Calculated properties

According to DFT-LDA, substitutional N on the O site in KAlC₂O₆ [R3̄] (x_N = 16.7%) (remark: doubtful) has a theoretical maximum bandgap in the neighbourhood of the Fermi energy of 2.693 eV. At the DFT (PBEsol) level, a neutral O vacancy (next to 1 Ir and 5 Li) in Li₃IrO₄ [P1̄] (simulation box of 32 atoms) shows a theoretical maximum bandgap in the neighbourhood of the Fermi energy of 1.171 eV and a theoretical energy separation between the highest filled and lowest empty states of 0.000 eV. At the HSE06 hybrid DFT level, a neutral O vacancy (site 4 of 4) in Mg5Zn3O8 [P2/m] (32-atom cell) shows a theoretical maximum bandgap in the neighbourhood of the Fermi energy of 2.626 eV and a theoretical energy separation between the highest filled and lowest empty states of 2.626 eV. According to MS1, ordered Ge₀.₁₂₅Si₀.₈₇₅ [C2/m] has a theoretical maximum bandgap in the neighbourhood of the Fermi energy of 0.743 eV and a theoretical energy separation between the highest filled and lowest empty states of 0.743 eV. At the HSE06 hybrid DFT level, substitutional Ti on the vanadium site in Sr₂V₂O₇ [C2/m] (1/6 substitution) shows a theoretical maximum bandgap in the neighbourhood of the Fermi energy of 3.108 eV, a theoretical energy separation between the highest filled and lowest empty states of 1.831 eV, a total spin moment per cell of 1 μ_B and a largest on-site spin moment of 0.480 μ_B. Experimentally, undoped Sr2V2O7 (P-1) has a band gap of 2.97 eV (powder, UV-visible absorption edge). According to DFT-LDA, substitutional P on the Te site (site 3 of 3) in MgTe [R3m] (1/12 substitution) has a theoretical maximum bandgap in the neighbourhood of the Fermi energy of 2.145 eV and a theoretical energy separation between the highest filled and lowest empty states of 0.000 eV. In the lab, undoped MgTe (F-43m) shows a band gap of 3.6 eV. At the mBJ level, CuBS₂ [I4̄2d] shows a theoretical maximum bandgap in the neighbourhood of the Fermi energy of 2.291 eV and a theoretical energy separation between the highest filled and lowest empty states of 2.291 eV. In experiments on it, the band gap is 3.61 eV (powder, UV-Vis diffuse reflectance). At the r2SCAN meta-GGA level, substitutional Sb on the Bi site in orthorhombic BiCrO₃ (1/8 substitution) (remark: not the ground state; doubtful: the cell isn't fully relaxed) shows a theoretical maximum bandgap in the neighbourhood of the Fermi energy of 1.573 eV and a theoretical energy separation between the highest filled and lowest empty states of 1.573 eV. Experiment gives undoped BiCrO3 (C2/c) a band gap of 2.7 eV (approximate value). At the PBE0@PBE level, demicheleite-(Br) (BiSBr) [Pnma] shows a theoretical maximum bandgap in the neighbourhood of the Fermi energy of 3.317 eV and a theoretical energy separation between the highest filled and lowest empty states of 3.317 eV. In experiments on it, the band gap is 1.88 eV (SbSI type). At the DD-RSH-CAM level, substitutional Ge on the Mg site in bridgmanite (MgSiO₃) (1/8 substitution) shows a theoretical maximum bandgap in the neighbourhood of the Fermi energy of 6.770 eV and a theoretical energy separation between the highest filled and lowest empty states of 6.770 eV. As measured, undoped MgSiO3 (enstatite, Pbca) has a band gap of 8.8 eV (300 K, normal-incidence specular reflectance). According to HSE06 hybrid DFT, substitutional Ga on the Si site (site 2 of 3) in SiO₂ [C2/m] (1/12 substitution) has a theoretical maximum bandgap in the neighbourhood of the Fermi energy of 6.566 eV, a theoretical energy separation between the highest filled and lowest empty states of 0.428 eV, a total spin moment per cell of 1 μ_B and a largest on-site spin moment of 0.283 μ_B. When undoped SiO2 (amorphous) is measured, the band gap is 8.9 eV (approximate). According to HISS, substitutional Cu on the Mn site in tetragonal perovskite KMnF₃ [I4/mcm] (1/8 substitution) (remark: doubtful) has a theoretical maximum bandgap in the neighbourhood of the Fermi energy of 3.973 eV. According to mBJ, Sn substituting for Al (site 2 of 2) in KAlS2 [C2] (1 in 8) has a theoretical maximum bandgap in the neighbourhood of the Fermi energy of 2.222 eV and a theoretical energy separation between the highest filled and lowest empty states of 1.252 eV. According to EV93, AuSbS₂ [P1̄] has a theoretical maximum bandgap in the neighbourhood of the Fermi energy of 0.792 eV and a theoretical energy separation between the highest filled and lowest empty states of 0.792 eV. According to DFT (PBEsol), substitutional Ga on the Ge site in ordered Sn₀.₅Ge₀.₅O₂ [Cmmm] (1/8 substitution) has a theoretical maximum bandgap in the neighbourhood of the Fermi energy of 1.079 eV and a theoretical energy separation between the highest filled and lowest empty states of 0.000 eV. At the DD-r2SCANH level, substitutional Ce on the Ba site in rock salt BaO [Fm3̄m] (x_Ce = 6.25%) (remark: doubtful: the moment doesn't fit the electron count, so bands are partly filled on this k-mesh) shows a theoretical maximum bandgap in the neighbourhood of the Fermi energy of 2.416 eV, a theoretical energy separation between the highest filled and lowest empty states of 0.000 eV, a total spin moment per cell of 1.25 μ_B and a largest on-site spin moment of 0.957 μ_B. In experiments on undoped BaO (Fm-3m), the band gap is 3.9 eV.